FrCs2AgAt4 (I-42m) was studied in DFT-r2SCAN, where its D_calc equals 5.81 g cm⁻³ and its E_compound − E_competing phases equals 44 meV/atom.
CsCoCl4 (P-1) was studied in r2SCAN+rVV10, where its D_calc equals 3.65 g cm⁻³ and its cohesive energy (E_coh) equals 3.28 eV/atom.
NiMnF6 (Pn-3) was studied in r2SCAN+U, where its enthalpy of formation equals -2.5 eV/atom.
BiAsS3 (R3c) was studied in HSE06+D3, where its net magnetic moment μ equals 0.0 Bohr magnetons per atom.
Ni2VSi (Fm-3m) was studied in DFT-r2SCAN, where its enthalpy of formation equals -0.4 eV/atom.
Na2Mn3O7 (P-1) was studied in r2SCAN+U, where its atomic volume equals 11 Å³ per atom. As measured, it has a volume of 11.43 Å³/atom (diffraction).
Within DFT-HSE06, NH4IO3 (R3m) is found to have a calculated smallest direct gap of 4.31 eV.
Within DFT-HSE06, SrLaCuCoO5 (Pmm2) is found to have a site magnetic moment (max.) of 2.91 μB and a saturation magnetisation μ_0M_s of 0.00 T.
Within DFT-PBE, CsNaPb3F8 (Pm-3m) is found to have an enthalpy of formation of -2.4 eV/atom.
Within DFT-r2SCAN, HfMn3Rh4 (P4/mmm) is found to have a net magnetic moment μ of 1.7 Bohr magnetons per atom.
Na(NH3)NH2 (Cm) was studied in DFT-r2SCAN, where its D_calc equals 1.25 g cm⁻³ and its cohesive energy (E_coh) equals 3.15 eV/atom.
ordered Ba0.5Ca0.5O (P63/mmc) was studied in HSEsol, where its atomic volume equals 16 Å³ per atom.
Within DFT-r2SCAN, GdMg7Rh2 (P2/m) is found to have an atomic volume of 20 Å³ per atom.
YZn2 (Imma) was studied in DFT-PBE, where its D_calc equals 6.04 g cm⁻³, its cohesive energy (E_coh) equals 2.55 eV/atom and its electronic DOS g(EF) equals 0.63 per eV per atom.
Within DFT-r2SCAN, TiCrH4 (C2/m) is found to have an enthalpy of formation of -0.2 eV/atom.
Within r2SCAN+rVV10, nickel phosphorus trisulfide (NiPS3) (C2/m) is found to have a net magnetic moment μ of 0.0 Bohr magnetons per atom.
Within DFT-HSE06, Li6AsF3 (P-3) is found to have a calculated smallest direct gap of 1.62 eV.
Within DFT-PBE, Gd2In (P63/mmc) is found to have a B0 of 49 GPa.
Within r2SCAN+U, Y2MnCrO6 (P21/c) is found to have an enthalpy of formation of -3.1 eV/atom.
Within r2SCAN+U, Ni6MnO7 (C2/m) is found to have a calculated smallest direct gap of 2.86 eV.
Within DFT-r2SCAN, Nd4Cu3MoO12 (Pmn21) is found to have an enthalpy of formation of -2.5 eV/atom.
Within PBEsol's harmonic phonons, orthorhombic barium iodide (Pnma) is found to have a zero-point correction to Eg excluding lattice expansion of -159 meV and a band gap renormalization at 300 K (fixed lattice) of -506 meV.
BaHg(CO3)2 (R-3) was studied in r2SCAN+rVV10, where its net magnetic moment μ equals 0.0 Bohr magnetons per atom.
beta-hafnium nitride bromide (R-3m) was studied in DFT-HSE06, where its calculated band gap equals 3.0 eV.